Simulation summary

DFT (LDA) gives the (11-20) surface of InGaAlAs3 (P3m1) (8.3 Å film) a VBM depth below vacuum of 5.19 eV.

SevenNet-l3i5 (machine-learned potential) predicts that a (100)-oriented ordered SrZr0.5Ti0.5O3 surface (I4/m) (11.2 Å thick film) has a γ_surf of 0.92 J/m^2.

PBE+D3(BJ) predicts that BaSr2Sn3O9 (P-3m1) has a mean atomic volume of 14.2 A^3/atom.

DFT-PBE predicts that ordered Ba0.5Sr0.5F2 (R-3m) (remark: without LO-TO splitting) has a highest Γ-point phonon frequency of 289 cm-1.

DFT-PBEsol gives a (001)-oriented theta-Al2O3 surface (10.9 Å thick film) an electron affinity χ of 3.85 eV. Measurements on Al2O3 (phase not stated) find an electron affinity of 1.35 eV.

DFT-PBE gives TaW (Cmmm) a heat of formation of -0.05 eV atom⁻¹.

PBE+D3(BJ) predicts that a neutral Al-on-Ga antisite (site 2 of 3) in Ga7AlP2As6 (R3) (32-atom cell, from the pure elements) (remark: doubtful: it includes the strain energy of another functional's geometry) has a formation energy of -0.24 eV.

DFT-r2SCAN gives a (100)-oriented HfWO4 surface (Pmn2_1) (7.6 Å thick film) a calculated energy gap of 0.00 eV.

DFT-PBE gives a (010)-oriented ordered Zr0.5Ti0.5C surface (Pmmn) (4.6 Å thick film) a WF of 3.24 eV.

DFT (LDA) gives the neutral W_Ta defect in TaWN2 (Imm2) (32 atoms per supercell, pure elements as reference) (remark: doubtful: it includes the strain energy of another functional's geometry) a formation energy of 2.45 eV.

DFT-r2SCAN predicts that SnSi3 (C2/m) has a theoretical density of 3.620 g cm⁻³, an average nearest-neighbor distance of 2.411 Å, an a of 8.069 Å, a unit cell dimension b of 8.103 Å, a lattice parameter c of 6.955 Å and a conventional unit-cell parameter β of 125.0 °.

DFT-PBE gives the (110) surface of MnFeNi2 (Pmmm) (4.2 Å film) a γ_surf of 1.81 J/m^2.

DFT (LDA) predicts that the Bi_Ge defect (3-fold site) in GeSiCSn (R3m) (substituted fraction x = 1/8) has a N(E) within ~0.4 eV of EF of 0.176 states/eV per atom.

DFT-r2SCAN predicts that ordered Sn3Si6.5Ge10.5Al (Cm) (near configuration) has an a of 7.003 Å, a unit cell dimension b of 12.12 Å, a lattice parameter c of 23.32 Å and a minimum distance between the two aluminum atoms of 3.849 Å.

DFT-r2SCAN predicts that a (010)-oriented ZrTiNiSi3 surface (Amm2) (3.7 Å thick film) has a N(E) within ~0.2 eV of EF of 0.915 states/eV per atom.

DFT-PBE predicts that ordered TaAs0.5P0.5 (Imm2) has a mean atomic volume of 16.8 A^3/atom.

SevenNet-0 (machine-learned potential) predicts that a (100)-oriented ordered Hf0.5Ti0.5O2 surface (I-4m2) (5.9 Å thick film) has a γ_surf of 0.66 J/m^2.

rev-vdW-DF2 predicts that CdZnAsPS6 (P1) has a reciprocal of the direction-averaged inverse hole effective mass of 0.882 m₀.

DFT-PBEsol gives LaBiScAlO6 (R3) a heat of formation of -2.89 eV atom⁻¹.

DFT-PBEsol predicts that ordered Mg0.25Cd0.5Hg0.25Te (Cm) has a heat of formation of -0.41 eV atom⁻¹.

PET-MAD-S 1.6 (machine-learned potential) gives Si5GeN8 (R-3m) a mean atomic volume of 8.5 A^3/atom.

DFT-PBEsol gives the (111) surface of Rh (Fm-3m) (10.9 Å film) a γ_surf of 2.41 J/m^2.

DFT-PBE gives Cu2Sb-type MnAlGe (P4/nmm) an a of 3.892 Å, a lattice parameter c of 5.921 Å, a theoretical density of 5.724 g cm⁻³, an average nearest-neighbor distance of 2.535 Å and a minimum distance between any two atoms of 2.528 Å. Experiment gives it a = 3.914 Å and a density of 5.65 g/cm³ (tetragonal).

rev-vdW-DF2 gives an atomically thin sheet of 1T-HfS2 (3-layer) an electron affinity χ of 5.34 eV.